When Ti₂RuFe₂IrZnGa [I2₁2₁2₁, no. 24] is calculated with GGA-PBEsol, the mean atomic volume is 13.0 A^3/atom.

When Sc2IrAg [Fm-3m] is calculated with r²SCAN, the mean atomic volume is 18.0 A^3/atom.

When Y₄NbN₅ [I4, no. 79] is calculated with r²SCAN, the mean atomic volume is 13.7 A^3/atom.

When VTaO4 [P21/c] is calculated with DFT-LDA, the mean atomic volume is 10.6 A^3/atom.

When ordered In₀.₅Ga₀.₅GeTe₃ [P312, no. 149] is calculated with r2SCAN+D3(BJ), the mean atomic volume is 31.0 A^3/atom.

We ran HSE on Al2BAs3 [Imm2] and found that its mean atomic volume is 19.5 A^3/atom.

When Au12InSb3 [Fmm2] is calculated with PET-OMat-S (machine-learned potential) (remark: doubtful: it relaxed to a cell whose proportions differ from the given one's by over 8%), the mean atomic volume is 19.8 A^3/atom.

We ran r²SCAN on ThPbBr6 [P-31c] and found that its mean atomic volume is 37.4 A^3/atom.

We ran GGA-PBEsol on Li₅Y₃ [Amm2, no. 38] and found that its mean atomic volume is 24.2 A^3/atom.

When L10 MnNi is calculated with SevenNet-l3i5 (machine-learned potential), the mean atomic volume is 12.4 A^3/atom. Experimentally, MnNi (P4/mmm) has a volume of 11.89 Å³/atom (diffraction).

When CaHI [P4/nmm] is calculated with rev-vdW-DF2, the mean atomic volume is 23.3 A^3/atom. Experimentally, it has a volume of 24.70 Å³/atom (diffraction).

We ran PET-MAD-S 1.6+D3(BJ) (machine-learned potential) on Nb₃VS₁₀ [Pm, no. 6] and found that its mean atomic volume is 26.7 A^3/atom.